Simulation summary

HgZn5SeTe5 (P3m1), Cu substituting for Zn (site 2 of 5), 1 in 15 by DFT (r2SCAN) (remark: doubtful: it includes the strain energy of another functional's geometry) → substitution energy 1.3 eV
CaKCO₃F (P6̄m2) by HSE06@PBE → calculated lowest direct band-gap energy E_dir 6.092 eV
VTaSe₈ (P422) by PET-OMat-S (machine-learned potential) → C44 25.05 GPa, maximum zone-centre vibrational frequency of the computational cell 275.9 cm-1
Ga3Al2P5 (R3m) by PET-OMAD-S+D3(BJ) (machine-learned potential) → volume per atom 20 Å^3/atom
Y6TaNbO14 (C2/m) by DFT (PBEsol) → mean bond length at the Ta site for 6-fold coordination 1.978 Å, mean bond length at the Nb site for 6-fold coordination 1.976 Å
W(110) surface (Im3̄m), 6.7-Å-thick slab by DFT (PBE) → average DOS within approximately ±0.2 eV of the Fermi level 0.859 states/eV per atom
ordered AlP₀.₅As₀.₅(112̄0) surface (R3m), 5.9-Å-thick slab by DFT (LDA) (remark: doubtful: it includes the strain energy of another functional's geometry) → surface formation energy 1.1 J/m^2
alpha-cristobalite SiO₂ by DFT (PBE) → volume per atom 15 Å^3/atom [expt.: volume = 14.27 Å³/atom (296 K, diffraction)]
Ta2GaAl (Pmmm), (110) surface, 9.3 Å film by DFT (PBEsol) → average DOS within approximately ±0.2 eV of the Fermi level 0.588 states/eV per atom
Sn4Ge8SeS3Te8 (P3m1) by RPBE (remark: doubtful: it includes the strain energy of another functional's geometry) → enthalpy of mixing ΔH_mix from the P3m1 end members SnGe₂SeTe₂ and SnGe₂STe₂ 0.323 meV/atom
SnPbCa₂O₆ (C2/m) by SevenNet-0+D3(BJ) (machine-learned potential) → volume per atom 13 Å^3/atom
Li₂HOI (Pnma) by DFT (PBEsol) → volume per atom 19 Å^3/atom [expt.: volume = 19.12 Å³/atom (diffraction)]